Computed values

## YNbSe4 (space group I41/a), at 2 GPa
PBEsol results
atomic volume: 24.5 Å3/atom

## C8H12P4 (space group P-1)
rVV10 results
atomic volume: 12.1 Å3/atom

## tetragonal CuRh8 (space group I4/mmm, No. 139)
r2SCAN results
atomic volume: 13.6 Å3/atom

## SrRuTeO6 (space group P312), -2.25% biaxial strain in the (0001) plane
MACE-MPA-0+D3(BJ) (machine-learned potential) results
atomic volume: 14.1 Å3/atom

## Pt3Mn4Cu (space group I4/mmm), at 15 GPa
rVV10 results
atomic volume: 12.9 Å3/atom

## tetragonal bismuth oxytelluride (Bi2O2Te) (space group I4/mmm, No. 139), +0.8% equibiaxial strain in (100)
r2SCAN results
atomic volume: 20.6 Å3/atom

## cubic Au2MnSn (space group Fm-3m, No. 225), -0.75% axial strain in the [111] direction
MS2 results
atomic volume: 18.0 Å3/atom

## orthorhombic CN6O (space group Pnma, No. 62)
r2SCAN+D3(BJ) results
remark: doubtful: the pseudopotential, basis or grid may have caused an error
atomic volume: 12.8 Å3/atom
experimental value: volume 13.58 Å³/atom (150 K, diffraction)

## orthorhombic Co5Ga6 (space group Immm, No. 71)
r2SCAN results
atomic volume: 12.2 Å3/atom

## orthorhombic AgBa4NiO8 (space group Cmmm, No. 65)
PBEsol results
atomic volume: 14.9 Å3/atom

## TiV3C3 (space group R3m), +1.5% biaxial strain in the (0001) plane
r2SCAN results
atomic volume: 10.4 Å3/atom

## tetragonal Al4CoPt5 (space group P4/mmm, No. 123)
BEEF-vdW results
remark: doubtful: it relaxed to a cell whose proportions differ from the given one's by over 8%
atomic volume: 14.6 Å3/atom

## tetragonal chromium monoboride (space group I4_1/amd, No. 141), at a pressure of 10 GPa
PBEsol results
atomic volume: 7.9 Å3/atom
experimental value: CrB (Cmcm) at ambient pressure: volume 8.50 Å³/atom (diffraction)

## monoclinic AlGa4InO12Sc2 (space group C2, No. 5), -2% axial strain in the [100] direction
PBEsol results
atomic volume: 11.3 Å3/atom

## tetragonal Al5CoNbRu5 (space group I-4m2, No. 119), at a pressure of 9 GPa
r2SCAN+rVV10 results
atomic volume: 12.9 Å3/atom

## orthorhombic GaO8Pb4Ta (space group Cmmm, No. 65), at a pressure of 2 GPa
PBEsol results
atomic volume: 14.0 Å3/atom